First-principles data

Calculations on bismuth oxyselenide (#139) (+1% axial strain in the [001] direction) with GGA-PBEsol yield a lattice parameter a of 3.867 Å, a c-axis lattice parameter of 12.27 Å, a ρ of 9.576 g/cm3, a mean NN distance of 2.507 Å, a shortest Se nearest-neighbour distance of 3.269 Å and a largest Se–ligand distance in the first coordination shell of 3.867 Å. Measurements on unstrained Bi2O2Se (tetragonal layered, I4/mmm) find a = 3.88, c = 12.16 Å.
Calculations on Ti₄Bi₂Sb₅As (#38) with MS0 yield a near-Fermi-level density of states (DOS, window half-width ≈ 0.4 eV) of 0.424 states/eV per atom.
Calculations on Hg2GaAl (C2/m) with HSE yield a near-Fermi-level density of states (DOS, window half-width ≈ 0.2 eV) of 0.338 states/eV per atom, a GH of 13.68 GPa, an aggregate Young's modulus Y (VRH) of 37.55 GPa, a VRH Poisson's ratio of 0.372, a longitudinal wave velocity of the polycrystalline aggregate of 2.602 km s⁻¹ and a shear sound speed (polycrystalline) of 1.175 km s⁻¹.
With r²SCAN, we obtain for In₄BP₃Sb₂ (#8) an enthalpy of formation of -0.1 eV atom⁻¹.
Calculations on Ca₂MgO₃ (#71) with GW (G0W0 from r²SCAN) yield a theoretical smallest direct gap of 6.428 eV.
With HSE, we obtain for BaZnGe (#194) (remark: without LO-TO splitting) a top zone-centre optical mode of 192 cm⁻¹.
Calculations on TiSnPtS₆ (#156) (lattice parameters set to TiSnPtSe₆ values) with rVV10 yield a lowest zone-center optical phonon frequency (negative if imaginary) of -133.2 cm⁻¹.
Calculations on V₄ZnSnC₂ (#187) with GGA-PBEsol yield a lowest zone-center optical phonon frequency (negative if imaginary) of 83.60 cm⁻¹.
Calculations on YRhC₂ (#38) (-1% axial strain in the [010] direction) with OFR2 yield an atomic volume of 13 Å³/atom.
With GGA-PBEsol, we obtain for ScRbO₂ (#166) a lowest zone-center optical phonon frequency (negative if imaginary) of -107.8 cm⁻¹.
Calculations on Mg₂Sc₄Pd₃Zn₃ (#44) with GGA-PBEsol yield an atomic volume of 17 Å³/atom.
Calculations on Ge₂Sn₃ (#160) with GFN1-xTB (tight binding) yield a GH of 8.50 GPa, an aggregate Young's modulus Y (VRH) of 24.42 GPa, a stiffness matrix element C11 of 75.51 GPa, a stiffness matrix element C12 of 69.33 GPa, a stiffness matrix element C13 of 42.76 GPa and a stiffness matrix element C33 of 107.6 GPa.
With MACE-MPA-0 (machine-learned potential), we obtain for Mg3Zn3S2Se2Te2 (P1) an enthalpy of formation of -0.9 eV atom⁻¹.
Calculations on RbNaS (P4/nmm) with r²SCAN+D3(BJ)-ATM yield an average high-frequency dielectric constant of 3.312, a long-wavelength index of refraction (isotropic average) of 1.820 and a linear birefringence (e-ray index minus o-ray index) of 0.008.
With HISS, we obtain for RuPtO₄ (#65) (biaxial ε∥ = +2.4%, (001) plane) (remark: doubtful: the run may have ended in a false, metastable or unconverged electronic or spin state) a theoretical smallest direct gap of 0.872 eV.
With PBEsol+D3(BJ), we obtain for Sn₄SiGe₃ (#8) an atomic volume of 28 Å³/atom.